Calculated properties

Task: estimate the GAM result for Fe5Pt6Pd (#65) (no spin).
Answer: density of states within about 0.4 eV of the Fermi level 2.037 states/eV per atom

Q: What does DFT-LDA give for Ir2CdGa (#225)?
A: The density of states within about 0.2 eV of the Fermi level is 0.277 states/eV per atom, the mean Fermi velocity is 8.533 10⁵ m/s, the shear modulus (Hill average) is 63.57 GPa, the Young's modulus (Hill average) is 175.0 GPa, the elastic constant C11 is 312.3 GPa and the elastic constant C12 is 198.5 GPa.

Q: What does SevenNet-l3i5 (machine-learned potential) give for Co6NiSn2Si2 (#156)?
A: The elastic constant C11 is 214.1 GPa, the elastic constant C12 is 202.6 GPa, the elastic constant C13 is 125.9 GPa, the elastic constant C33 is 259.5 GPa and the elastic constant C44 is 33.18 GPa.

Task: estimate the MACE-MPA-0 (machine-learned potential) result for Ba2Pd3O5 (#65) (at 15 GPa).
Answer: volume 14 Å³ per atom

Experiment gives unstrained CeCoGeH (P4/nmm) a volume of 15.78 Å³/atom (diffraction).
Q: What does GGA-PBEsol give for CeCoGeH (P4/nmm) (-1.6% biaxial strain in the (110) plane)?
A: The volume is 14 Å³ per atom.

Q: What does r²SCAN give for Y4SnTe4 (#12)?
A: The formation energy is -1.5 eV per atom.

Task: estimate the GGA-PBEsol result for Zn5Ir6Al (#71).
Answer: volume 13 Å³ per atom

Task: estimate the r²SCAN result for VNi7 (#225) (remark: doubtful).
Answer: magnetic moment 0.3 μB per atom

Q: What does HSE give for TlGaF6 (#148) (+3% biaxial strain in the (0001) plane)?
A: The volume is 15 Å³ per atom.

Q: What does MACE-MPA-0 (machine-learned potential) give for SrHfTeO6 (#149)?
A: The formation energy is -2.6 eV per atom.

Q: What does r²SCAN give for Mo4Re (I4/m)?
A: The volume is 16 Å³ per atom.

Experiment gives ZnSiO3 (C2/c) a volume of 11.05 Å³/atom (diffraction).
Q: What does vdW-DF give for zinc metasilicate (#63)?
A: The volume is 9 Å³ per atom.

Task: estimate the r²SCAN result for InYGa (P-62m).
Answer: formation energy -0.6 eV per atom

Q: What does HSE give for Ga2Al2NAs3 (#115) (+2.25% biaxial strain in the (001) plane, other dimensions held)?
A: The onset of strong absorption (10 per μm) is 2.046 eV, the reflectance at 589 nm is 31.98 %, the refractive index at 589 nm is 3.505, the extinction coefficient at 589 nm is 0.562, the refractive index at 193 nm is 1.803 and the extinction coefficient at 193 nm is 2.785.

Experimentally, CdBr2 (R-3m) has a band gap of 4.5 eV.
Task: estimate the r²SCAN result for cadmium bromide (#122).
Answer: computed band gap 3.2 eV

Q: What does PBEsol+D3(BJ) give for β-NaFeO2-type zinc germanium nitride (+1% uniaxial strain along [001])?
A: The hole mass (harmonic mean over directions) is 0.487 m_e.

Q: What does GGA-PBEsol give for Fe2Ag3Ge (#194)?
A: The magnetic moment is 1.0 μB per atom.

Q: What does r²SCAN give for Ni3Pd3Sn2 (P21/m) (+1.5% shear strain between [001] and [010])?
A: The computed band gap is 0.0 eV.

Q: What does MACE-MPA-0 (machine-learned potential) give for Nb4Zn (#69)?
A: The volume is 17 Å³ per atom.

Task: estimate the GGA-PBEsol result for TaNbInB (#164) (remark: without LO-TO splitting).
Answer: highest zone-center phonon 704 cm⁻¹

Task: estimate the GGA-PBEsol result for molybdenum disilicide (#123).
Answer: density of states within about 0.2 eV of the Fermi level 0.644 states/eV per atom and mean Fermi velocity 3.230 10⁵ m/s

Q: What does MACE-MPA-0 (machine-learned potential) give for Cd2SnSe3 (P-3m1)?
A: The elastic constant C44 is 23.93 GPa, the Poisson's ratio (Hill average) is 0.326, the longitudinal speed of sound in a polycrystal is 3.550 km/s, the transverse speed of sound in a polycrystal is 1.805 km/s and the elastic Debye temperature is 205.9 K.

Q: What does r²SCAN give for V2Pt6B (#225)?
A: The volume is 15 Å³ per atom.

Experiment gives NiSe2 (Pa-3) a volume of 17.67 Å³/atom (diffraction).
Q: What does r²SCAN give for marcasite-type nickel diselenide (#58)?
A: The volume is 18 Å³ per atom.